InAl₃P₂Sb₂ in R3m (biaxial ε_∥ = +1.5%, (0001) plane) was studied in PBEsol (remark: without LO-TO splitting), where its highest optical phonon frequency at Γ equals 420 1/cm. MgYCu₂Si₂ in P3̄m1 was studied in PBEsol, where its compression modulus equals 102 GPa. Within LDA, CaIn₂SnO₆ in R3 (remark: doubtful: it includes the strain energy of another functional's geometry) is found to have a heat of formation of -2.29 eV/atom. Within HSE06, MnNi₃Ga₂ in P3̄m1 ((0001)-plane biaxial strain: +1.5%, cell clamped out of plane) is found to have a calculated band gap E_g of 0.00 eV. Within HSE06, Sc₄InN₅ in Immm is found to have a calculated band gap E_g of 1.66 eV. Within HSE06, TiSnTe₄ in P3m1 (biaxial ε_∥ = -1.5%, (0001) plane) is found to have a calculated band gap E_g of 0.00 eV. Within PBEsol, Mg₂Zn₃S₂Te₃ in R3m (remark: doubtful) is found to have a mean high-frequency relative permittivity of 6.862 and an isotropically averaged refractive index n(λ → ∞) of 2.619. Within HSE06, TiAlC₂ in P4/mmm (at the lattice parameters of HfAlC₂) is found to have a density of states within about 0.2 eV of the Fermi energy of 0.453 states/eV per atom and a mean Fermi velocity ⟨v_F⟩ of 4.842 10⁵ m/s. Within HSE06, InAl₂BP₄ in Amm2 is found to have a calculated band gap E_g of 1.25 eV. Within WC, PdIr₂Si₂ in P3̄m1 is found to have a density of states within about 0.2 eV of the Fermi energy of 0.549 states/eV per atom. Mg₃Y₃ZnSi₂ in P6̄2m was studied in PBEsol, where its lowest optical-branch frequency at the BZ center (negative for an imaginary mode) equals 120.2 1/cm, its ρ_ab (phonon-limited, 300 K) equals 64.06 uOhm cm, its phonon-limited resistivity along the c axis at room temperature equals 63.52 uOhm cm, its electron-phonon coupling constant λ equals 0.300 and its electronic MFP λ_e (T = 300 K) equals 4.695 nm. CdSnZn₂Te₄ in C2/m was studied in HISS, where its calculated band gap E_g equals 0.00 eV. Within LDA, Ba2Mg3Zn in R-3m is found to have a density of states within about 0.2 eV of the Fermi energy of 1.062 states/eV per atom. Nb2VCu in Ama2 was studied in HSE06, where its magnetic moment equals 0.34 μ_B/atom. Within LDA, Al₃ScO₆ in R3̄ is found to have an electron effective mass of 0.47 m0. BaCaBeSb₂ in Cmc2₁ (at 1 GPa) was studied in r2SCAN, where its lattice parameter a equals 4.532 Å, its unit-cell edge length b equals 17.86 Å, its c equals 7.272 Å, its ρ equals 4.851 g cm⁻³, its mean NN distance equals 2.895 Å and its shortest Be–neighbor distance in the first coordination shell equals 2.648 Å. Within MACE-MPA-0 (machine-learned potential), Heusler NbCo2Al in Fm-3m (remark: without LO-TO splitting) is found to have a highest optical phonon frequency at Γ of 322 1/cm. TiPtCuIn in F4̄3m (at the lattice parameters of TiNiCuIn) was studied in AM05, where its calculated band gap E_g equals 0.00 eV. Within PET-OMat-S (machine-learned potential), MnFeAl in Fmm2 (remark: doubtful: the cell and its end members may not have kept one structure) is found to have a mixing energy relative to Mn₂Al and Fe₂Al in the I4/mmm structure of 52.35 meV/atom. Within HSE06+D3(BJ), Hf₂TiSe₃S₃ in P1 (at 1.5 GPa) is found to have a calculated band gap E_g of 0.54 eV. Hf₃NbGa₂N₂ in P3m1 was studied in PBEsol, where its density of states within about 0.2 eV of the Fermi energy equals 0.426 states/eV per atom, its arithmetic mean of the Voigt and Reuss shear moduli equals 101.5 GPa, its isotropic Young's modulus in the Voigt–Reuss–Hill (VRH) scheme equals 255.2 GPa, its elastic constant C11 equals 295.9 GPa, its elastic constant C12 equals 96.68 GPa and its elastic constant C13 equals 129.6 GPa. La₃As₂Te in Immm was studied in PBEsol, where its Θ_D (elastic) equals 260.0 K. In the lab, Ba2LaRuO6 (P-1) shows a volume of 15.59 Å³/atom (diffraction). Within LDA, Ba₂LaRuO₆ in R3̄ (remark: not the ground state) is found to have a cell volume per atom of 14.9 Å³ per atom. Ti₅In₃ in Cmmm was studied in r2SCAN, where its cell volume per atom equals 18.6 Å³ per atom. In₂Ga₃P₃As₂ in R3m (biaxial ε_∥ = +1.5%, (112̄0) plane) was studied in PBEsol, where its strain energy per atom equals 4.614 meV/atom and its average in-plane stress (σ_xx + σ_yy)/2 (tensile > 0) equals 2.089 GPa. As measured, MgTiO3 (R-3) has a static permittivity of 17.3 (ceramic, microwave, near 10 GHz; sintered at 1350 C from mechanically activated powder). MgTiO3 in C2/m was studied in PBEsol, where its static k value equals 10.0. ZrS₂ (zirconium disulfide) in Fd3̄m was studied in DD-r2SCANH, where its calculated min. direct gap equals 1.442 eV. Within PBEsol, Li₃YSc₂S₃Te₃ in P31m (biaxial ε_∥ = -0.8%, (101̄0) plane) is found to have a lowest optical-branch frequency at the BZ center (negative for an imaginary mode) of 57.37 1/cm. SnSi₆C in Pm (biaxial ε_∥ = -1.5%, (100) plane) was studied in PBEsol (remark: doubtful), where its lowest optical-branch frequency at the BZ center (negative for an imaginary mode) equals 36.53 1/cm. FeSi₂ (iron disilicide) in P4₂/mnm was studied in HSE06 (remark: without LO-TO splitting), where its highest optical phonon frequency at Γ equals 532 1/cm. Experiment gives unstrained Li2O (Fm-3m) a band gap of 8.0 eV. Li₂O (lithium oxide) in Fm3̄m (+4.5% strain along [111], no Poisson relaxation) was studied in LDA, where its calculated band gap E_g equals 4.86 eV. Within r2SCAN, Lu₂N in P3̄m1 is found to have a heat of formation of -1.25 eV/atom.